Measurements on ZnMn2O4 (I41/amd) find a volume of 10.80 Å³/atom (diffraction). We ran optB88-vdW on spinel zinc manganese oxide and found that its atomic volume is 10.9 Å^3/atom.
Experiment gives AuI (P42/ncm) a volume of 32.48 Å³/atom (diffraction). When aurous iodide (AuI) (space group P4_2/ncm) is calculated with B3LYP (remark: it relaxed far from the starting structure), the atomic volume is 81.2 Å^3/atom.
We ran rev-vdW-DF2 on Ca1 N2 Zn2 (space group P-3m1) and found that its atomic volume is 12.3 Å^3/atom.
Experimentally, ErAu2 (I4/mmm) has a volume of 19.94 Å³/atom (diffraction). When ErAu2 (space group I4/mmm) is calculated with GGA-PBE, the atomic volume is 20.8 Å^3/atom.
In experiments on GaF3 (R-3c), the volume is 11.77 Å³/atom (293 K, diffraction). When GaF3 (space group R-3c) is calculated with HSE, the atomic volume is 12.2 Å^3/atom.
As measured, KNbO3 (P4mm) has a volume of 12.98 Å³/atom (diffraction). We ran revPBE+D3 on KNbO3 (space group Pm-3m) and found that its atomic volume is 12.9 Å^3/atom.
We ran r²SCAN+D3 on CePt2 (space group Fd-3m) and found that its atomic volume is 19.2 Å^3/atom.
When FeB-type YPt (space group Pnma) is calculated with LAK, the atomic volume is 23.1 Å^3/atom.
When rhombohedral perovskite cesium tribromogermanate is calculated with r²SCANh, the atomic volume is 37.3 Å^3/atom.
We ran LAK on Cu3 Li1 S4 Ti1 (space group P-43m) and found that its atomic volume is 19.1 Å^3/atom.
Experiment gives Co1 Zr2 (I4/mcm) a volume of 18.62 Å³/atom (diffraction). We ran HSEsol on Co1 Zr2 (space group I4/mcm) and found that its atomic volume is 18.6 Å^3/atom.
When GdFe3(BO3)4 (R32) is measured, the volume is 9.87 Å³/atom (297 K, diffraction). We ran HSEsol on GdFe3(BO3)4 (space group R32) and found that its atomic volume is 9.8 Å^3/atom.